Er3NiAl3Ge2 (P-62m): calculated and measured properties

### Volume
| source | value | notes |
|---|---|---|
| DFT-r2SCAN | 18.64 Å³/atom | calculated |
| experiment | 18.65 Å³/atom | 295 K, diffraction |